compound; space group; system; functional; mean atomic volume [A^3/atom]; expt.
Mo2W2Nb; Fmm2, No. 42; -1.5% (001) biaxial strain; GGA-PBEsol; 15.6; -
Hg2SSe; P3m1, No. 156; -; GGA-PBEsol; 27.2; -
Y4ScInN6; P-6m2, No. 187; -; MACE-MPA-0 (machine-learned potential); 16.3; -
AlGa3N4; Amm2, No. 38; +1% [010] uniaxial strain; MACE-MPA-0 (machine-learned potential); 11.5; -
Ge2As2STe4; R3m, No. 160; -1% (0001) biaxial strain; LDA; 25.0; -
HgMoTa2; Fm-3m, No. 225; -; GGA-PBEsol; 17.5; -
bismuth monotelluride (BiTe); F-43m, No. 216; -; GFN1-xTB (tight binding); 45.5; BiTe (P-3m1): volume 33.89 Å³/atom (diffraction)
Mo2WTa2; Fmmm, No. 69; +1.6% [001] uniaxial strain; GGA-PBEsol; 16.3; -
TiHfSr2O6; Fm-3m, No. 225; +2.4% (001) biaxial strain; PET-MAD-S 1.6 (machine-learned potential); 13.4; -
L11 NiCu; R-3m; -; GGA-PBEsol; 10.8; -
Ga3ScO6; Cm, No. 8; -; MACE-MPA-0+D3(BJ) (machine-learned potential); 11.3; -
MgCdZn2O4; Cm; -2% biaxial strain in the (001) plane; MACE-MPA-0 (machine-learned potential); 13.2; -
Hf2Fe4SnC; P4/mmm; -; GGA-PBE; 13.3; -
AlInGa4P4As2; Cm; -; GFN1-xTB (tight binding); 22.9; -
CoPt2Fe; P4/mmm, No. 123; -; PET-OMat-S (machine-learned potential); 13.1; -
Ge2VSbTe5; P3m1; -0.8% biaxial strain in the (0001) plane; rev-vdW-DF2; 27.5; -